1. TaCo (space group Immm): LDA (VWN) calculated band gap 0.00 eV
2. NaC (space group Fm-3m): LDA volume 14.9 Å³ per atom [observed: NaC (I41/acd): volume 18.12 Å³/atom (diffraction)]
3. trigonal Te (space group P3221): PBEsol calculated band gap 0.00 eV [observed: band gap 0.32 eV (298 K)]
4. GaSF (space group P3m1), at 1 GPa: DD-r²SCANH calculated band gap 5.72 eV
5. Ce2O2Cl5 (space group Cmmm), -1.5% isotropic strain within the (010) plane: r2SCAN lattice constant a 8.377 Å, lattice constant b 14.02 Å, lattice constant c 4.057 Å, density 3.412 g/cm³, mean distance to the nearest neighbour 2.451 Å, shortest distance from Cl to its first shell of neighbours 2.770 Å
6. C2N4O4Te3 (space group C2/c), ε_[010] = +1.2%, uniaxial: r²SCAN+D3(BJ) volume 17.7 Å³ per atom
7. NbCo2Al3 (space group P4/mmm): PBEsol elastic constant C33 250.0 GPa, elastic constant C44 139.2 GPa, Poisson's ratio (Hill average) 0.257, longitudinal speed of sound in a polycrystal 7.075 km/s, transverse speed of sound in a polycrystal 4.044 km/s, elastic Debye temperature 570.3 K
8. AsTe (space group Fm-3m), -1% uniaxial strain along [001]: PBEsol+SOC calculated band gap 0.00 eV
9. Li2CuIn (space group F-43m), at the lattice parameters of Li2AgIn: LAK density of states within about 0.2 eV of the Fermi level 0.330 states/eV per atom, mean Fermi velocity 10.16 10⁵ m/s
10. NbNi2Al3 (space group P4/mmm): r2SCAN volume 13.3 Å³ per atom
11. Mo3Fe2 (space group P4/mmm): PBEsol density 9.793 g/cm³, mean distance to the nearest neighbour 2.591 Å, lattice constant a 3.049 Å, lattice constant c 14.58 Å, mean distance from the Fe site to its 8 nearest neighbours 2.587 Å
12. SbCl5 (space group P21/c), at 3 GPa: r²SCAN+D4 hole mass (harmonic mean over directions) 2.030 m_e